First-principles data

r2SCAN meta-GGA predicts that PbCs2Te2 (#72) ((001) biaxial strain, ε = +1.2%) (remark: doubtful) has an electron band mass of 1.44 m_e.
HSE06 hybrid DFT gives MoPt (Pmma) (+0.5% uniaxial strain along [100]) an atomic volume of 14.9 Å^3/atom.
HSE06 hybrid DFT predicts that Mn2La3O7 (#139) has an average DOS within approximately ±0.4 eV of the Fermi level of 0.071 states/eV per atom and a near-EF spin polarization of 82.03 %.
MACE-MPA-0 (machine-learned potential) predicts that SnCoSc2 (#123) has a ΔEf of -0.47 eV per atom.
DFT-LDA predicts that BiHgSrNa (#216) ((001) biaxial strain, ε = -1.5%) (remark: doubtful: the gap is so narrow that the bands may be inverted) has a hole effective mass mh* harmonically averaged over directions of 0.170 m_e.
DFT (PBEsol) predicts that Fe3Ge (#221) ((001) biaxial strain, ε = +1%) has an average DOS within approximately ±0.2 eV of the Fermi level of 0.775 states/eV per atom, a mean Fermi velocity ⟨vF⟩ of 2.372 10⁵ m/s, a near-EF spin polarization of -65.50 %, a largest local magnetic moment (spin contribution) of 2.176 μ_B, a strain energy of 0.984 meV/atom and an average in-plane normal stress (+ tensile, − compressive) of 1.379 GPa. Measurements on unstrained Fe3Ge (Pm-3m) find an ordered moment of 2.2 μB (for Fe, magnetization and Mossbauer spectroscopy).
PET-OMat-S (machine-learned potential) predicts that Au2CaBaAs2 (#164) has a bulk modulus B of 57 GPa.
DFT (PBEsol) predicts that Ta3Os (Pm-3n) (+1.5% uniaxial strain along [110], other dimensions held) has an average DOS within approximately ±0.2 eV of the Fermi level of 0.589 states/eV per atom, a strain energy of 4.643 meV/atom and a stress along the uniaxial loading direction (positive for tension) of 5.912 GPa.
PET-MAD-S 1.6 (machine-learned potential) gives Zn5Cu4 (#139) ((001) biaxial strain, ε = -1%) (remark: doubtful: it relaxed to a cell whose proportions differ from the given one's by over 8%) an atomic volume of 12.5 Å^3/atom.
r2SCAN meta-GGA predicts that SrY2S3 (P-3m1) (P3m1 order with 17% unlike pairs) has an atomic volume of 22.9 Å^3/atom.
RPA@PBEsol gives Ni2PtMn (#123) (remark: doubtful: it includes the strain energy of another functional's geometry) a ΔEf of -0.27 eV per atom.
HSE06 hybrid DFT gives Cu2GeP2 (I-42d) a calculated band-gap energy of 0.00 eV.
DFT (PBEsol) gives RuCoTa (#194) an average DOS within approximately ±0.2 eV of the Fermi level of 0.666 states/eV per atom, a Voigt–Reuss–Hill shear modulus of 113.1 GPa, a polycrystalline Young's modulus (Hill) of 299.4 GPa, a ν_VRH of 0.324, a polycrystalline longitudinal elastic wave velocity vl of 5.558 km/s and a transverse elastic wave velocity in the polycrystal of 2.838 km/s.
DFT (PBEsol) predicts that Zn2Pb2SeTe3 (#115) has a calculated band-gap energy of 0.00 eV.
r2SCAN meta-GGA gives Sc2SrS3O (#36) an atomic volume of 19.6 Å^3/atom.
DFT (PBEsol) predicts that Zn3MgSe3Te (#38) (remark: doubtful) has a mean clamped-ion dielectric constant of 7.125 and a direction-averaged n(0) of 2.669.